Simulation summary

rVV10 run on BiAs3S6 (P21/m, No. 11), two-dimensional structure, 1 layer thick finished: valence band maximum below the vacuum level = 5.5 eV
DFT-PBEsol run on HoVO4 (I41/amd), (100) surface, 3.6 Å film finished: valence band maximum below the vacuum level = 6.2 eV
r2SCAN+D3(BJ)-ATM run on Y2Zr2O7 (C2/m), (010) surface, 4.7 Å film finished: valence band maximum below the vacuum level = 5.4 eV
DFT-PBEsol run on GeSi5 (P2/c, No. 13), (001) facet, slab thickness 12.3 Å, H-passivated finished: valence band maximum below the vacuum level = 5.0 eV
hybrid DFT (HSE06) run on AgZn2AlSe4 (I-42m), (100) surface, 5.8 Å film finished: valence band maximum below the vacuum level = 6.3 eV
TM run on ordered Mg0.5Hg0.5Te (P3m1, No. 156), (11-20) facet, 4.6 Å thick film finished: valence band maximum below the vacuum level = 5.6 eV
DFT (r2SCAN) run on HgCu2SiS2Se2 (Fmm2, No. 42), (110) facet, 8.3 Å thick film finished: valence band maximum below the vacuum level = 5.7 eV
r2SCAN+D3(BJ)-ATM run on CuSe2Cl (P21/c, No. 14), two-dimensional structure, N = 3 layers finished: valence band maximum below the vacuum level = 5.7 eV
DFT-PBEsol run on MgCs2Br4 (I4/mmm, No. 139), (100) facet, 5.4 Å thick film finished: valence band maximum below the vacuum level = 5.6 eV
DFT (r2SCAN) run on GaAs (P42/mnm), (100) surface, 6.9 Å film finished: valence band maximum below the vacuum level = 5.3 eV; vs experiment: GaAs (F-43m): ionisation energy = 5.23 eV ((100) face, c(4x4) reconstructed surface, UPS)
DFT (LDA) run on PtK2Sb2 (Cmcm, No. 63), (100) facet, 13.8 Å thick film finished: valence band maximum below the vacuum level = 2.8 eV
HISS+SOC run on AgScSrTe3 (P21/m, No. 11), (010) facet, 8.5 Å thick film finished: valence band maximum below the vacuum level = 5.5 eV
r2SCAN+D3(BJ) run on zirconium disulphide (R-3m, No. 166), two-dimensional structure, 1 layer thick finished: valence band maximum below the vacuum level = 6.8 eV; vs experiment: ZrS2 (P-3m1): ionisation energy = 6.9 eV (single crystal, (001) face, photoemission threshold)
DFT (r2SCAN) run on SiBiTe3 (R-3), sheet, 1 layer finished: valence band maximum below the vacuum level = 5.5 eV
TASK run on Al2Se5 (C2/m, No. 12), two-dimensional structure, N = 4 layers finished: valence band maximum below the vacuum level = 5.5 eV
MS-PBEl run on Ga3In3S2Te4 (Cm, No. 8), two-dimensional structure, N = 3 layers finished: valence band maximum below the vacuum level = 5.2 eV
rVV10 run on Li2TeCl6 (P-31m, No. 162), two-dimensional structure, N = 3 layers finished: valence band maximum below the vacuum level = 7.5 eV
DFT-PBEsol run on ordered AlP0.5As0.5 (R-3m, No. 166), (11-20) facet, 3.6 Å thick film finished: valence band maximum below the vacuum level = 4.5 eV
HISS+SOC run on GeTe, sheet (remark: doubtful) finished: valence band maximum below the vacuum level = 5.7 eV
HISS run on KLiS (P4/nmm), (100) surface, 12.8 Å film finished: valence band maximum below the vacuum level = 5.0 eV
DFT (r2SCAN) run on TlScGeCl6, slab cut parallel to the (11-20) plane, film thickness ~10 Å, plane indexed on the ordered lattice, Br replacing the outermost Cl atoms finished: valence band maximum below the vacuum level = 6.9 eV
hybrid DFT (HSE06) run on LuNbO4 (C2/m), (001) surface, 6.7 Å film finished: valence band maximum below the vacuum level = 8.3 eV
r2SCAN+D3(BJ) run on ordered In0.8Ga0.2As0.4Sb0.6 (I-4m2, No. 119), (100) facet, 6.7 Å thick film finished: valence band maximum below the vacuum level = 4.7 eV
r2SCAN-L run on ordered In0.5Ga0.5Sb (Pmc21, No. 26), (110) facet, 11.6 Å thick film finished: valence band maximum below the vacuum level = 4.6 eV